Formula & Symmetry & Method & Remark & Magnetization M [μB per atom] & expt. \\
\hline
SrMnO2 & P2/c & r2SCAN meta-GGA & - & 0.00 & - \\
HfTa$_2$B$_2$ & P4/mbm & r2SCAN meta-GGA & - & 0.00 & - \\
Heusler Co$_2$FeIn & - & r2SCAN meta-GGA & - & 1.38 & - \\
PKU-5 (Al4B6O15) & - & r2SCAN meta-GGA & - & 0.00 & - \\
tetragonal Na3PS4 & P-421c & r2SCAN meta-GGA & - & 0.00 & - \\
KOH & Cmc2$_1$ & r2SCAN+rVV10 & - & 0.00 & - \\
LaMg$_4$Ni$_2$ & P4$_2$/mnm & r2SCAN meta-GGA & - & 0.00 & - \\
ZnSc2O4 & Fd-3m & r2SCAN meta-GGA & - & 0.00 & - \\
ScV$_2$O$_6$ & Cm & r2SCAN+U & - & 0.00 & - \\
CeCuSi & P6$_3$/mmc & r2SCAN meta-GGA & the magnetic order is undecided & 0.35 & net moment = 0.4 μB/atom (roughly, extrapolated to zero field, at 4.2 K, by high-field magnetisation, on a powder) \\
PtSiSb & Pbca & r2SCAN+rVV10 & - & 0.00 & - \\
Sc2Os3Ir & P63/mmc & r2SCAN meta-GGA & - & 0.00 & - \\
LaMn$_6$Ge$_6$ & P6/mmm & r2SCAN meta-GGA & - & 1.03 & - \\
Ti2TaSn & Cmcm & r2SCAN meta-GGA & - & 0.00 & - \\
Ti4ZnN2 & Cmcm & r2SCAN meta-GGA & - & 0.00 & - \\
LiMnAlF$_6$ & P$\bar{3}$1c & r2SCAN+rVV10 & - & 0.00 & - \\